Calculations on Sc3ZnGa2 (P-3m1) with r²SCAN yield a bulk elastic modulus of 85 GPa.

Measurements on CdS (hexagonal, P63mc) find a bulk modulus of 59 GPa (polycrystal, 293 K). Calculations on cubic CdS (F-43m) (NM calculation) with r²SCAN yield a bulk elastic modulus of 60 GPa.

With r²SCAN, we obtain for Y4Co3Ga16 (P4/mmm) a bulk elastic modulus of 97 GPa.

With r²SCAN, we obtain for MnCo4Ga5 (P4/mmm) a bulk elastic modulus of 153 GPa.

With r2SCAN+rVV10, we obtain for MgCr2Se4 (Fd-3m) a bulk elastic modulus of 74 GPa.

Calculations on Hf2ZrSi2 (Pmc21) with r²SCAN yield a bulk elastic modulus of 146 GPa.

With r2SCAN+rVV10, we obtain for ZnSnAsP (I212121) a bulk elastic modulus of 70 GPa.

Calculations on NbVCo (Amm2) with r²SCAN yield a bulk elastic modulus of 195 GPa.

Calculations on AgMgGaSe3 (Cm) with r2SCAN+rVV10 yield a bulk elastic modulus of 56 GPa.

With r2SCAN+U, we obtain for CuMn2(PO4)2 (P21/c) a bulk elastic modulus of 85 GPa.

With r²SCAN, we obtain for MgRh2Ge (Fm-3m) a bulk elastic modulus of 183 GPa.

With r²SCAN, we obtain for ZrTi2O (Cmmm) a bulk elastic modulus of 152 GPa.

Calculations on Sr2BiRuO6 (C2/m) with r²SCAN yield a bulk elastic modulus of 137 GPa.

Calculations on weberite-type Na2Te2O7 with r²SCAN yield a bulk elastic modulus of 112 GPa.

With r²SCAN, we obtain for ordered CuIn0.5Al0.5Se2 (I-4) a bulk elastic modulus of 66 GPa.

Calculations on fluorite PaO2 with r²SCAN yield a bulk elastic modulus of 220 GPa.

Calculations on perovskite HoVO3 with r2SCAN+U yield a bulk elastic modulus of 206 GPa.

Calculations on monoclinic Cu2SiS3 with r²SCAN yield a bulk elastic modulus of 89 GPa.

With r²SCAN, we obtain for Hf6NiGa2 (P-62m) a bulk elastic modulus of 128 GPa.

With r²SCAN, we obtain for CaZrGeO5 (P-1) a bulk elastic modulus of 111 GPa.

With r²SCAN, we obtain for CaAuSb (P63mc) a bulk elastic modulus of 50 GPa.

In experiments on ZnSiO3 (R-3), the bulk modulus is 216 GPa (powder, static compression to 12 GPa). Calculations on ilmenite-type ZnSiO3 with r²SCAN yield a bulk elastic modulus of 215 GPa.

With r²SCAN, we obtain for AgAlSnS4 (I-4) a bulk elastic modulus of 36 GPa.

Experiment gives Cs3Sb2Br9 (P-3m1) a bulk modulus of 13.1 GPa (trigonal layered halide perovskite, powder, high-pressure synchrotron XRD). Calculations on Cs3Sb2Br9 (P-3m1) with r2SCAN+rVV10 yield a bulk elastic modulus of 16 GPa.